First-principles data

PET-OMat-S (machine-learned potential) predicts that Ru2GeSi in P4/mmm (external pressure of 8 GPa) has a V/N of 13 Å3/atom.

Experimentally, SiO2 (P3221) has a volume of 12.56 Å³/atom (diffraction). DFT (LDA) predicts that fluorite-type SiO2 has a V/N of 8 Å3/atom.

As measured, SiC (R3m) has a volume of 10.33 Å³/atom (diffraction). non-SCC DFTB (tight binding) predicts that SiC in P-6m2 has a V/N of 12 Å3/atom.

GFN1-xTB (tight binding) predicts that SnSi4C5 in I-4m2 has a V/N of 12 Å3/atom.

DFT (PBE) gives CuZn2ScSe4 in I-42m a V/N of 24 Å3/atom.

When unstrained Bi2S3 (Pnma) is measured, the volume is 25.35 Å³/atom (diffraction). CHGNet 0.3.0+D3(BJ) (machine-learned potential) predicts that Bi2S3 in R-3m (+1% uniaxial strain along [11-20]) has a V/N of 25 Å3/atom.

DFT (r2SCAN) gives PbSc2SrO6 in P4/mmm (external pressure of 2 GPa) a V/N of 14 Å3/atom.

Experiment gives TaC (Fm-3m) a volume of 11.04 Å³/atom (diffraction). DFT (PBE) predicts that rock-salt TaC in Fm-3m has a V/N of 11 Å3/atom.

DFT (PBE) predicts that ZrSiN2O in Cm has a V/N of 15 Å3/atom.

Experimentally, TiH2 (Fm-3m) has a volume of 7.25 Å³/atom (diffraction). DFT (PBE) predicts that delta-TiH2 has a V/N of 7 Å3/atom.

In experiments on ZnTe (P63mc), the volume is 27.59 Å³/atom (diffraction). MACE-MPA-0+D3(BJ) (machine-learned potential) predicts that wurtzite ZnTe in P63mc has a V/N of 29 Å3/atom.

Measurements on CO2 (Pa-3) find a volume of 14.82 Å³/atom (150 K, diffraction). PET-OMat-S (machine-learned potential) predicts that CO2 in P63/mmc has a V/N of 11 Å3/atom.

MEAM (force field) gives CSi7 in Amm2 (-1.2% biaxial strain parallel to (100)) a V/N of 17 Å3/atom.

PET-OMat-S (machine-learned potential) predicts that Cu3AuGe4 in P2/m (+3% strain applied along the [100] axis) has a V/N of 17 Å3/atom.

DFT (PBE) gives ScBAl2N4 in P-42m a V/N of 10 Å3/atom.

DFT (PBEsol) gives Al2AgCuSe4 in I-4 a V/N of 23 Å3/atom.